DFT results

Task: estimate the r2SCAN result for Al$_{3}$B$_{2}$GaN$_{6}$ [#156] (pressure: 2.5 GPa).
Answer: volume 9 Å³ per atom

Q: What does r²SCAN+D3(BJ) give for C2H8N4O3 [P21/c] (at 1.5 GPa)?
A: The volume is 8 Å³ per atom.
In experiments on C2H8N4O3 (P21/c) at ambient pressure, the volume is 8.65 Å³/atom (293 K, diffraction).

Q: What does HSE06 give for NaSbTe$_{2}$ [#15]?
A: The volume is 33 Å³ per atom.

Task: estimate the PBEsol result for BaBiLiTe$_{3}$ [#11].
Answer: volume 33 Å³ per atom

Q: What does PET-OMat-S (machine-learned potential) give for Hf$_{2}$NiSi$_{4}$Ta [#25]?
A: The volume is 16 Å³ per atom.

Task: estimate the AM05 result for AuS [P21/c] (remark: doubtful: it relaxed to a cell whose proportions differ from the given one's by over 8%).
Answer: volume 19 Å³ per atom

Task: estimate the PET-OMat-S (machine-learned potential) result for Ir2Ni2Ge3Si [Pm].
Answer: volume 15 Å³ per atom

Q: What does CHGNet 0.3.0+D3(BJ) (machine-learned potential) give for Bi$_{3}$NbO$_{7}$ [#20] ((010) in-plane biaxial strain of +1.6%)?
A: The volume is 15 Å³ per atom.

Task: estimate the SevenNet-l3i5+D3(BJ) (machine-learned potential) result for CBrF3 [Cmc21].
Answer: volume 18 Å³ per atom
Measurements on CBrF3 (P21/c) find a volume of 17.63 Å³/atom (2 K, diffraction).

Q: What does PBEsol give for Al$_{6}$AsP$_{2}$Sb$_{3}$ [#156]?
A: The volume is 25 Å³ per atom.

Task: estimate the PET-MAD-S 1.6 (machine-learned potential) result for Cd$_{4}$Cu$_{3}$ [#139].
Answer: volume 17 Å³ per atom

Task: estimate the PET-MAD-S 1.6 (machine-learned potential) result for LiTe$_{2}$V [#194].
Answer: volume 21 Å³ per atom